DFT results

* monoclinic As$_3$B$_2$In$_2$Sb(010) (Cm), 5.6 Å slab: HSE06 (remark: doubtful) calculated E$_g$ 0.22 eV
* rhombohedral CaO$_8$P$_2$Sr$_2$ (R$\bar{3}$m): HSE06 calculated E$_g$ 7.42 eV
* Y2ScZn (P4mm): PBEsol calculated E$_g$ 0.00 eV
* trigonal tantalum vanadium nitride (TaVN) (P3m1): PBEsol calculated E$_g$ 0.00 eV
* Co2Pd (P-62m), (10-10) surface, 11.7 Å film: PBEsol calculated E$_g$ 0.00 eV
* monoclinic yttrium zinc silicide (Y$_3$Zn$_2$Si$_4$) (C2/m): PBEsol calculated E$_g$ 0.00 eV
* Ag2In2Sn (P4/mbm), (100) surface, 8.2 Å film: HSE06 calculated E$_g$ 0.00 eV
* Ta2Si (Pnma), (100) surface, 10.1 Å film: PBEsol calculated E$_g$ 0.00 eV [experiment: bulk Ta2Si (I4/mcm): band gap 0 eV (metallic, no gap)]
* hexagonal Cu$_3$Sn intermetallic (P6$_3$/mmc), (11$\bar{2}$0)-oriented surface, 11.0 Å slab: PBEsol calculated E$_g$ 0.00 eV [experiment: bulk Cu3Sn (Cmcm): band gap 0 eV (metallic, no gap)]
* orthorhombic SSeTeZn$_3$(100) (Imm2), 6.1 Å slab: HSE06@PBE calculated E$_g$ 2.39 eV
* TiRh3 (Pm-3m), (111) surface, 13.2 Å film: HSEsol calculated E$_g$ 0.00 eV [experiment: bulk TiRh3 (Pm-3m): band gap 0 eV (a metal, no gap)]
* half-Heusler MgPdSb(110), 11.1 Å slab: rMGGAC calculated E$_g$ 0.00 eV
* monoclinic tantalum tungsten nitride (TaW$_3$N$_4$) (C2): HSE06 calculated E$_g$ 0.00 eV
* rhombohedral strontium manganese fluoride (SrMnF$_6$) (R$\bar{3}$m), (11$\bar{2}$0)-oriented surface, 10.7 Å slab: HISS calculated E$_g$ 6.03 eV
* ZrTiSn (P4/nmm), (101) surface, 10.6 Å film: HSE06 calculated E$_g$ 0.00 eV
* ZrTi2Ni9 (R-3m), (0001) surface, 18.7 Å film: r²SCAN calculated E$_g$ 0.00 eV